DFT results

In experiments on PbWO4 (I41/a), the volume is 14.81 Å³/atom (290 K, diffraction). When tetragonal PbWO4 is calculated with r2SCAN+rVV10, the mean atomic volume is 14.8 Å^3/atom.
We ran r2SCAN+rVV10 on Rb2BeP2 [Cmc2_1, no. 36] and found that its ΔE_f is -0.53 eV per atom.